Simulation summary

With WC, we obtain for zinc oxide (ZnO) [F4̄3m, no. 216] a bulk modulus K of 151 GPa. As measured, ZnO (P63mc) has a bulk modulus of 141.4 GPa. Calculations on intermetallic Cu₂SnBi [P6̄m2, no. 187] with optB88-vdW yield a bulk modulus K of 70 GPa. With PET-MAD-S 1.6+D3(BJ) (machine-learned potential), we obtain for ordered Cd₀.₅Mg₀.₂₅Zn₀.₂₅Te [I4̄, no. 82] a bulk modulus K of 42 GPa. With SevenNet-l3i5 (machine-learned potential), we obtain for ordered Na₀.₅Li₀.₅Ta₀.₅Nb₀.₅O₃ [C2, no. 5] a bulk modulus K of 65 GPa. Calculations on calcium magnesium germanide (CaMgGe) [F4̄3m, no. 216] with PET-OMat-S (machine-learned potential) yield a bulk modulus K of 36 GPa. Calculations on ordered GeTe₀.₂₅Se₀.₇₅ [R3m, no. 160] with optB88-vdW yield a bulk modulus K of 38 GPa. In the lab, GeTe0.25Se0.75 (alloy, P63mc) shows a bulk modulus of 20 GPa (synchrotron powder XRD in a diamond anvil cell). Calculations on ordered Sn₀.₅Si₀.₅O₂ [Cmmm, no. 65] with MACE-MPA-0+D3(BJ) (machine-learned potential) yield a bulk modulus K of 238 GPa. With SevenNet-l3i5 (machine-learned potential), we obtain for manganese silver iridium nitride (Mn₉AgIr₂N₃) [P3̄m1, no. 164] a bulk modulus K of 229 GPa. Calculations on fcc Cu with MEAM (force field) yield a bulk modulus K of 142 GPa. In experiments on it, the bulk modulus is 138 GPa (fcc). With PET-OMAD-S (machine-learned potential), we obtain for MoSiC2 [R3m] a bulk modulus K of 215 GPa. Calculations on zirconium titanium niobium nitride (Zr₂Ti₂NbN₅) [C2/m, no. 12] with PET-MAD-S 1.6 (machine-learned potential) yield a bulk modulus K of 232 GPa. With PBE, we obtain for B4P3N [P-43m] a bulk modulus K of 186 GPa.